Computed values

1. Zn2AlSbO6 in R3: DFT-PBEsol lattice constant a 5.112 Å, lattice constant c 13.43 Å, density 6.155 g/cm³, mean distance to the nearest neighbour 1.942 Å, mean distance from Zn to its 3 nearest neighbours 1.980 Å
2. Li2Mg2BiAs in P-4m2: DFT-r2SCAN lattice constant a 4.555 Å, lattice constant c 6.497 Å
3. Ir5MnV4 in P4/mmm, tantalum on the vanadium site (Ta_V) (site 2 of 2), 12.5% Ta substitution: DFT-PBEsol lattice constant a 2.713 Å, lattice constant c 18.33 Å, mean distance from the doped site to its 12 nearest neighbours 2.731 Å, change in volume per atom 1.868 %
4. InAl3P3As in Amm2: DFT-r2SCAN lattice constant a 3.974 Å, lattice constant b 7.984 Å, lattice constant c 11.26 Å
5. Fe3Ni13 in P-6m2, Au substituting for Ni (next to 12 Ni), 1 in 39: DFT-PBEsol lattice constant a 4.949 Å, lattice constant c 8.066 Å, mean distance from the doped site to its 12 nearest neighbours 2.546 Å, change in volume per atom 1.395 %
6. SrMg3Cu8 in P3m1: DFT-r2SCAN lattice constant a 5.023 Å, lattice constant c 8.407 Å
7. Cd3Mg2S4Te in I-4m2, copper on the magnesium site (Cu_Mg), 10% Cu substitution: DFT-r2SCAN lattice constant a 4.201 Å, lattice constant c 29.15 Å, mean distance from the doped site to its 4 nearest neighbours 2.344 Å, change in volume per atom -0.923 %
8. SrCaZn2Sn2 in P3m1: DFT-PBEsol lattice constant a 4.656 Å, lattice constant c 7.773 Å
9. In3Pd2 in P-3m1, yttrium on the palladium site (Y_Pd), 1 in every 18 substituted: DFT-r2SCAN lattice constant a 4.612 Å, lattice constant c 5.565 Å, mean distance from the doped site to its 11 nearest neighbours 3.049 Å, change in volume per atom 2.652 %
10. LaCoPdP2 in Cmme, Fe substituting for Pd, 1 in 6: DFT-r2SCAN lattice constant a 5.859 Å, lattice constant b 5.874 Å, lattice constant c 9.398 Å, mean distance from the doped site to its 4 nearest neighbours 2.418 Å, change in volume per atom -0.555 %
11. zinc telluride in F-43m, sodium on the zinc site (Na_Zn), 1 in every 16 substituted: DFT-PBEsol lattice constant a 6.101 Å, mean distance from the doped site to its 4 nearest neighbours 2.873 Å, change in volume per atom 1.762 %
12. Si4CGe3 in I-42m: DFT-r2SCAN lattice constant a 5.250 Å, lattice constant c 10.38 Å, density 3.973 g/cm³, mean distance to the nearest neighbour 2.116 Å, shortest distance between two atoms 1.952 Å
13. mitrofanovite Pt3Te4 in R-3m: r²SCAN+D3(BJ) lattice constant a 3.994 Å, lattice constant c 35.78 Å [experiment: a = 3.987, c = 35.361 Å (powder X-ray diffraction)]
14. CoCaSb2, thin (101)-oriented layer, around 8 Å in thickness, indices relative to the ordered structure's axes: DFT-PBEsol lattice constant a 4.261 Å, lattice constant b 10.70 Å, mean distance to the nearest neighbour 2.673 Å, height between the outermost atoms 6.814 Å
15. AlGa2As2Sb in Pm: DFT-r2SCAN lattice constant a 7.137 Å, lattice constant b 4.123 Å, lattice constant c 10.09 Å
16. Sr2NH in Fd-3m: DFT-r2SCAN lattice constant a 10.81 Å, density 4.000 g/cm³, mean distance to the nearest neighbour 2.650 Å, mean distance from Sr to its 6 nearest neighbours 2.708 Å
17. YMg2Ge2 in I4/mmm: DFT-r2SCAN lattice constant a 4.221 Å, lattice constant c 11.75 Å
18. Ga2NiBa in Cmcm, iron on the nickel site (Fe_Ni), 1 in every 8 substituted: DFT-r2SCAN lattice constant a 4.096 Å, lattice constant b 12.14 Å, lattice constant c 7.114 Å, mean distance from the doped site to its 6 nearest neighbours 2.516 Å, change in volume per atom 0.805 %
19. lanthanum monogermanide in Pnma, gallium on the germanium site (Ga_Ge), 6.25% Ga substitution: DFT-r2SCAN lattice constant a 8.532 Å, lattice constant b 4.142 Å, lattice constant c 6.125 Å, mean distance from the doped site to its 2 nearest neighbours 2.643 Å, change in volume per atom 0.177 %
20. O1-nickel dioxide in P-3m1, phosphorus on the nickel site (P_Ni), 1 in every 9 substituted: r²SCAN+D3(BJ) lattice constant a 2.761 Å, lattice constant c 4.393 Å, mean distance from the doped site to its 6 nearest neighbours 1.719 Å, change in volume per atom -0.916 %
21. Al3V12Ge in Pmmm, zinc on the aluminum site (Zn_Al) (site 2 of 2), 1 in every 6 substituted: DFT-r2SCAN lattice constant a 4.706 Å, lattice constant b 4.748 Å, lattice constant c 9.683 Å, mean distance from the doped site to its 12 nearest neighbours 2.681 Å, change in volume per atom -0.336 %
22. HgCuSI in Pna21: DFT-r2SCAN lattice constant a 7.133 Å, lattice constant b 8.476 Å, lattice constant c 7.019 Å, density 6.622 g/cm³, mean distance to the nearest neighbour 2.393 Å, shortest distance between two atoms 2.259 Å [experiment: a = 7.183, b = 8.343, c = 6.989 Å (on the paper's own axes); HgCuSI (orthorhombic, low-temperature): density = 6.71 g/cm³]
23. chalcopyrite MgSiAs2 in I-42d, Cu substituting for Si, 1 in 10: DFT-r2SCAN lattice constant a 5.941 Å, lattice constant c 10.59 Å, mean distance from the doped site to its 4 nearest neighbours 2.360 Å, change in volume per atom -0.157 %
24. Al5GaP6 in P-4m2: DFT-r2SCAN lattice constant a 3.872 Å, lattice constant c 16.42 Å
25. stannite HgCu2GeS4 in I-42m: DFT-r2SCAN lattice constant a 5.509 Å, lattice constant c 10.49 Å [experiment: a = 5.49 Å]
26. AlIn4N3P2 in R3m: DFT-r2SCAN lattice constant a 3.676 Å, lattice constant c 46.36 Å, density 5.419 g/cm³, mean distance to the nearest neighbour 2.192 Å, shortest distance between two atoms 1.853 Å
27. V4O3F5 in Imm2, zirconium on the vanadium site (Zr_V) (next to 3 F and 3 O), 1 in every 12 substituted: DFT-r2SCAN lattice constant a 6.158 Å, lattice constant b 6.872 Å, lattice constant c 6.520 Å, mean distance from the doped site to its 6 nearest neighbours 2.080 Å, change in volume per atom 2.750 %
28. AlMn4C2As in P-6m2, zinc on the arsenic site (Zn_As), 1 in every 4 substituted: DFT-r2SCAN lattice constant a 2.913 Å, lattice constant c 12.45 Å, mean distance from the doped site to its 6 nearest neighbours 2.611 Å, change in volume per atom 0.054 %
29. Ni2Pt3Co in C2/m: DFT-r2SCAN lattice constant a 3.809 Å, lattice constant b 11.44 Å, lattice constant c 7.268 Å
30. RuNi2Cu in P-6m2: DFT-r2SCAN lattice constant a 2.575 Å, lattice constant c 8.109 Å
31. ScPt2Zn in P4/mmm: DFT-r2SCAN lattice constant a 3.324 Å, lattice constant c 5.769 Å
32. rock salt indium(III) phosphide, tungsten on the indium site (W_In), 12.5% W substitution: DFT-r2SCAN lattice constant a 5.480 Å, mean distance from the doped site to its 6 nearest neighbours 2.527 Å, change in volume per atom -0.721 %